Calculated properties

Q: What does DFT-PBEsol give for MgMnF$_{4}$ in C2/c?
A: The calculated band gap is 2.36 eV.

Task: estimate the optB88-vdW result for a (010)-oriented ScRh$_{6}$Ga$_{5}$ surface in Cmmm (6.4 Å thick film).
Answer: calculated band gap 0.00 eV

Task: estimate the MS-PBEl result for the (101) surface of Mg2Pd in I4/mcm (10.5 Å film).
Answer: calculated band gap 0.00 eV

Q: What does vdW-DF3-opt1 give for Zr$_{4}$MnRh$_{3}$ in P4/mmm?
A: The calculated band gap is 0.00 eV.

Measurements on MgZn2O3 (alloy, P63mc) find a band gap of 3.99 eV (film, optical transmission).
Q: What does HSE12s give for the (10-10) surface of MgZn2O3 in P-3m1 (5.2 Å film)?
A: The calculated band gap is 1.57 eV.

Q: What does BEEF-vdW give for MnRu$_{3}$In$_{4}$Sn$_{4}$ in P4?
A: The calculated band gap is 0.00 eV.

Q: What does DFT-r2SCAN give for the (10-10) surface of CeSn in P63/mmc (11.3 Å film)?
A: The calculated band gap is 0.00 eV.

Task: estimate the DFT-PBEsol result for a (100)-oriented CoNiSi$_{2}$ surface in P2$_{1}$ (8.8 Å thick film).
Answer: calculated band gap 0.00 eV

Q: What does DFT-PBEsol give for a (100)-oriented HgZn$_{2}$S$_{3}$ surface in Imm2 (5.8 Å thick film)?
A: The calculated band gap is 1.78 eV.

Task: estimate the HSE12s result for Mo2S3Te in C2/m.
Answer: calculated band gap 1.05 eV

Q: What does DFT-HSE06 give for a (110)-oriented Ga$_{2}$V$_{2}$O$_{7}$ surface in C2/m (9.7 Å thick film)?
A: The calculated band gap is 0.91 eV.

Q: What does DFT-r2SCAN give for Cu2Ag3PdSn2 in Pm?
A: The calculated band gap is 0.00 eV.

Task: estimate the DFT-PBEsol result for BaSrPbGe in C2.
Answer: calculated band gap 0.00 eV

Q: What does DFT-HSE06 give for MgHgZn$_{2}$SeS$_{3}$ in Cm?
A: The calculated band gap is 2.32 eV.

Task: estimate the DFT-PBEsol result for a (100)-oriented Ti$_{3}$Sn surface in I4/mmm (6.0 Å thick film).
Answer: calculated band gap 0.00 eV

Q: What does DFT-HSE06 give for CsKO in C2/m?
A: The calculated band gap is 1.68 eV.

Q: What does HSE12s give for a (100)-oriented CaBiS$_{2}$Br surface in C2/m (13.2 Å thick film)?
A: The calculated band gap is 2.03 eV.

Experiment gives bulk YInO3 (P63cm) a band gap of 3.8 eV (powder, diffuse reflectance edge).
Q: What does DFT-HSE06 give for a (001)-oriented orthorhombic perovskite yttrium indium oxide surface (8.2 Å thick film)?
A: The calculated band gap is 3.44 eV.

Q: What does DFT (LDA) give for a (110)-oriented Ge$_{2}$Si surface in Cmc2$_{1}$ (film thickness: 11.8 Å, termination: H)?
A: The calculated band gap is 0.96 eV.

Q: What does DFT-r2SCAN give for Cs2MgCdAs2 in P-4m2?
A: The calculated band gap is 0.99 eV.

Q: What does DFT-PBEsol give for a (11$\bar{2}$0)-oriented SrYZn$_{2}$Ga$_{2}$ surface in P$\bar{3}$m1 (8.9 Å thick film)?
A: The calculated band gap is 0.00 eV.

Q: What does PBEsol+DMFT give for NaRuBi2O6 in P21/c (remark: not the ground state)?
A: The calculated band gap is 0.88 eV.

Task: estimate the HISS+SOC result for a (010)-oriented Sr$_{2}$PdO$_{4}$ surface in Pbam (14.6 Å thick film).
Answer: calculated band gap 3.05 eV

Q: What does HSE12 give for a (100)-oriented Ag$_{2}$Zn$_{8}$Ga surface in C2/m (6.7 Å thick film)?
A: The calculated band gap is 0.00 eV.